| compound | space group | system | method | remark | conduction band minimum below the vacuum level [eV] | measured |
|---|---|---|---|---|---|---|
| ordered Zr0.5Ti0.5O2 | C2/m | (100) surface plane, film 15.2 angstroms in thickness | PBEsol | - | 4.1 | - |
| KSbS2 | C2/c | (001) surface, 11.7 Å film | PBE0@PBE | - | 2.7 | - |
| Bi3SbSe3Te3 | Pm | nanosheet, 2-layer-thick film | LDA | - | 4.9 | - |
| InGaAs2 | P3m1 | (11-20) surface, 6.3 Å film | optB88-vdW | - | 4.4 | - |
| SnO2 | - | (001) film, about 8 Å thick | PBE+D3(BJ) | - | 6.0 | - |
| orthorhombic tridymite (SiO2) | C2221 | (110) surface, 4.4 Å film | HSE06@PBE | - | 2.3 | SiO2 (amorphous): electron affinity 0.9 eV (298 K) |
| trigonal indium sulfide | P-3m1 | nanosheet, 2-layer-thick film | HSE06@PBE | - | 5.8 | - |
| As4S3Se3 | Cm | sheet, 1 layer | PBE+D4 | - | 4.4 | - |
| TiSiC2 | P3m1 | (11-20) surface plane, film 9.7 angstroms in thickness | PBE | - | 3.1 | - |
| CaMgC2N4 | C2/m | (010) surface plane, film 5.2 angstroms in thickness | PBE | - | 1.7 | - |
| GaAlNAs | R3m | (11-20) surface plane, film 7.1 angstroms in thickness | PBE | - | 4.1 | - |
| HfSn3Se8 (hafnium tin selenide) | - | nanosheet | PBE | - | 5.6 | - |
| ZrO2 | Pnma | (001) surface, 4.8 Å film | PBEsol | - | 2.6 | ZrO2 (phase not stated): electron affinity 2.5 eV |
| WS2 | P63/mmc | sheet, 1 layer | optB88-vdW | - | 4.1 | WS2 (R3m): electron affinity 3.62 eV (film, 1 layer, inverse photoemission with UPS) |
| zinc blende Si0.5Ge0.5 | - | (110) surface plane, hydrogen-terminated film, 3.9 Å thick | PBE+D2 | - | 2.8 | - |
| boron nitride | F-43m | (110) surface plane, film 5.1 angstroms in thickness | PW91 | - | 3.9 | BN (cubic, F-43m): electron affinity -0.3 eV |
| cesium chloride | Pm-3m | (110) surface plane, film 14.0 angstroms in thickness | HSE06@PBE | - | 0.7 | - |
| tetragonal stannous fluoride | - | (001) surface plane, film 8.2 angstroms in thickness | PBEsol | - | 2.2 | - |
| RbAuO (rubidium gold oxide) | I4/mmm | (110) surface plane, film 14.0 angstroms in thickness | PBEsol | - | 1.8 | - |
| LiNbO3-type ZnGeO3 | R3c | (11-20) surface, 5.1 Å film | PBE+D3 | - | 5.4 | - |
| BeZnS2 (beryllium zinc sulfide) | R3m | (11-20) surface plane, film 9.0 angstroms in thickness | PBE | - | 3.5 | - |
| HfO2 | - | (100) film, about 10 Å thick, with Se for the outermost O | r2SCAN | - | 4.8 | - |
| tetragonal lead tungstate | - | (001) surface plane, film 8.9 angstroms in thickness | PBE | - | 3.8 | - |
| ordered In0.5Ga0.5P | Pmn21 | (100) surface plane, film 8.0 angstroms in thickness | HSEsol | - | 3.5 | - |
| GeSb2Se4 | R3m | nanosheet, 1 layer thick | rev-vdW-DF2 | doubtful | 5.0 | - |
| O'3-sodium nickel oxide | C2/m | (100) surface plane, film 10.0 angstroms in thickness | r2SCAN | - | 5.6 | - |
| MoSSe | P63mc | nanosheet, 3-layer-thick film | r2SCAN | doubtful | 5.8 | - |
| CuPt-ordered Ga0.5Al0.5As | - | (11-20) surface plane, film 10.2 angstroms in thickness | r2SCAN | - | 4.3 | - |
| SnCSi | P3m1 | (11-20) surface, 7.3 Å film | HSE06 | doubtful: the step to a band edge, which was taken from another method's bands, may not hold here | 4.3 | - |
| LN-type zinc metastannate | - | (11-20) surface plane, film 10.7 angstroms in thickness | PW91 | - | 6.2 | - |
| ordered InTe0.5Se0.5 | R3m | nanosheet, 1 layer thick | PBE+D4 | doubtful | 4.1 | - |
| Ga5P2As3 | Imm2 | (100) surface, 3.9 Å film | PBEsol | doubtful: the k-points may have missed a band edge, or a crossing of bands | 3.7 | - |